formula  space group  case  functional  remark  result  measured
Co₂VSiGe  Cmcm  -  r2SCAN  -  formation enthalpy -0.10 eV/atom  -
Ti₂Al₃  -  (100) surface slab, about 8 Å thick ({110} on the underlying cubic axes)  HSE06  -  theoretical bandgap 0.00 eV  -
Ga₄P₃As  Cc  phosphorus-site nitrogen (NP) (site 1 of 3), 1 in 12  TPSSh  -  theoretical widest DOS gap near the Fermi level E_F 0.683 eV; theoretical gap between the highest occupied and lowest unoccupied levels 0.683 eV  GaP0.75As0.25 (alloy, F-43m): band gap 2.12 eV (300 K, indirect, single-crystal epitaxial film, optical measurement)
MgYAg  P6̄2m  -  HSE06  -  theoretical bandgap 0.00 eV  -
Ga8Se5S3  P3m1  -  SevenNet-0+D3(BJ) (machine-learned potential)  -  formation enthalpy -0.62 eV/atom  -
CuGa₅  I4/mcm  copper-site cobalt (CoCu), 1 in 4  LAK  -  DOS within ~0.4 eV of E_F 0.229 states/eV per atom  -
CaMgW₂O₈  I4̄  -  PBEsol  -  max. Γ phonon freq. (computed cell) 895.8 cm^-1  -
Ga₃Al₅As₈  Pm  aluminum-site cadmium (CdAl) (site 2 of 5), 1 in 10  r²SCAN+rVV10  -  substitution energy E_sub 1.74 eV  -
Y₂Ti₂O₅S₂  I4/mmm  -  HISS  -  theoretical smallest valence-to-conduction band gap at the same k-point 2.492 eV  band gap 1.9 eV (Ruddlesden-Popper type layered perovskite, tetragonal, powder, UV-vis diffuse reflectance spectroscopy)
La2Sb  P4/nmm  (101) surface, 16.4 Å film  PBEsol  -  surface formation energy 1.02 J/m2  -
Co₈Pt₃(100) slab  C2/m  3.9 Å film  PBEsol  -  magnetic moment 1.49 μ_B/atom  -
BaTaNb₃O₆  I4/mmm  -  vdW-DF-C09  doubtful: it includes the strain energy of another functional's geometry  formation enthalpy -2.76 eV/atom  -
BaPtSi3  I4mm  -  HSE06  -  DOS within ~0.4 eV of E_F 0.281 states/eV per atom  -
AuAg₁₅In₄  P4/mmm  indium-site silicon (SiIn) (site 2 of 2), 1 in 8  v2-sregTM  -  DOS within ~0.4 eV of E_F 0.304 states/eV per atom  -
Ni₆SiSb  P4/mmm  silicon-site copper (CuSi), 1 in 4  r²SCAN+SOC  -  DOS within ~0.4 eV of E_F 0.738 states/eV per atom  -
RbIO₂F₂(100) slab  Pca2₁  8.4 Å film  PBEsol  -  theoretical bandgap 3.91 eV  -